1. ScCsH2P2O8 in P21/c, No. 14, uniaxial [100] strain of +3%: r2SCAN meta-GGA ε(0) 8.2
2. tetragonal GaAgS2, +0.8% biaxial strain parallel to (110): r2SCAN meta-GGA mean atomic volume 21.7 Å^3/atom; vs observed: unstrained GaAgS2 (I-42d): volume 21.15 Å³/atom (diffraction)
3. CrScNa2O4 in P2/m, No. 10: r2SCAN meta-GGA total magnetic moment per atom 0.38 μ_B/atom
4. MgGeO3 in R3, No. 146: HSE06+BSE n at 589 nm including e–h interaction 1.968; vs observed: MgGeO3 (phase not stated): refractive index 1.759 (at 589 nm, greatest principal value)
5. Cu3Ni3Ti2 in R32, No. 155: AM05 near-Fermi-level density of states (DOS, window half-width ≈ 0.2 eV) 0.498 states/eV per atom
6. GaCuMn2 in P4/mmm, No. 123: PET-OMat-S (machine-learned potential) mean atomic volume 13.1 Å^3/atom
7. CaZnPH in P63mc: DFT-LDA E_form -0.81 eV atom⁻¹
8. ordered Sc3Te0.5Se0.5 in Amm2, No. 38, +1% biaxial strain parallel to (001): PET-OMAD-S (machine-learned potential) energy relative to the unstrained structure 1.695 meV/atom, direction-averaged in-plane stress σip (positive for tension) 1.238 GPa
9. Zn2NiCo11Ru2 in I4/mmm, No. 139, (001) in-plane biaxial strain of +2%, no out-of-plane cell relaxation: DFT (PBEsol) average nearest-neighbor distance 2.504 Å, min. Zn–1NN distance 2.524 Å, maximum first-shell bond length around zinc 2.552 Å
10. cubic perovskite NbBaO3 in Pm-3m, No. 221, +2% biaxial strain parallel to (110): r2SCAN meta-GGA mean atomic volume 14.1 Å^3/atom; vs observed: unstrained NbBaO3 (Pm-3m): volume 13.18 Å³/atom (diffraction)
11. C3Cl3BrN2S3 in P21/m, No. 11: rVV10 hole conductivity effective mass (directional harmonic mean) 2.932 mₑ, Hill-averaged shear modulus GH 5.86 GPa, modulus of elasticity (Hill average) 15.37 GPa, ν_VRH 0.310
12. AuBa2O2F in R-3m, No. 166: TASK (remark: doubtful) hole conductivity effective mass (directional harmonic mean) 4.744 mₑ